Pt in Fm-3m was studied in LDA, where its elastic constant C44 equals 90.28 GPa, its Poisson's ratio (Hill average) equals 0.395, its longitudinal speed of sound in a polycrystal equals 4.285 km/s, its transverse speed of sound in a polycrystal equals 1.783 km/s and its elastic Debye temperature equals 245.0 K. In experiments on it, the C44 is 77 GPa (fcc), the Poisson's ratio is 0.39 (298 K), the longitudinal speed of sound is 4.08 km/s (ultrasonic), the transverse speed of sound is 1730 m/s (293 K) and the Debye temperature is 240 K (fcc).

Within GGA-PBEsol, TiTaWN3 in Pm (at 3 GPa) is found to have a volume of 9.9 Å³ per atom.

Within CHGNet 0.3.0 (machine-learned potential), aluminium nitride is found to have a bulk modulus of 216 GPa. When it is measured, the bulk modulus is 200 GPa (polycrystal, ultrasonic).

Within SevenNet-0 (machine-learned potential), Ni2BiSb in #187 is found to have a shear modulus (Hill average) of 27.51 GPa, a Young's modulus (Hill average) of 75.85 GPa, an elastic constant C11 of 141.1 GPa, an elastic constant C12 of 93.74 GPa, an elastic constant C13 of 78.60 GPa and an elastic constant C33 of 151.4 GPa.